DFT results

With PET-MAD-S 1.6 (machine-learned potential), we obtain for Na6Cl5I in Cmmm a bulk modulus K of 25 GPa.
With PET-OMat-S (machine-learned potential), we obtain for Ga3PAsSb in P3m1 (with the lattice vectors of In3PAsSb) a bulk modulus K of 15 GPa.
With PBE, we obtain for ordered SrHf0.5Zr0.5O3 in P4/mmm a bulk modulus K of 156 GPa.
Measurements on Pt (Fm-3m) find a bulk modulus of 274.1 GPa (single crystal, 300 K, inelastic X-ray scattering). Calculations on Pt in Fm-3m with LDA yield a bulk modulus K of 307 GPa.
Calculations on RhAl3 in Pm-3m with optB88-vdW yield a bulk modulus K of 130 GPa.
Calculations on AlRu2W in Fm-3m with MACE-MPA-0 (machine-learned potential) yield a bulk modulus K of 300 GPa.
In experiments on ZnO (zincite, P63mc), the bulk modulus is 143.5 GPa (single crystal, 298 K, adiabatic). With rev-vdW-DF2, we obtain for zinc monoxide in F-43m a bulk modulus K of 137 GPa.
Calculations on NiPtCoSi6 in P3m1 with MACE-MPA-0 (machine-learned potential) yield a bulk modulus K of 162 GPa.
Calculations on Pd6GeSi2 in P-62m with MACE-MPA-0 (machine-learned potential) yield a bulk modulus K of 166 GPa.
With MACE-MPA-0 (machine-learned potential), we obtain for SnRuBa2O6 in P4/mmm a bulk modulus K of 142 GPa.
With PET-OMat-S (machine-learned potential), we obtain for Ga2InP3 in P3m1 a bulk modulus K of 68 GPa.
Calculations on YGaN2 in R-3m with PBEsol yield a bulk modulus K of 186 GPa.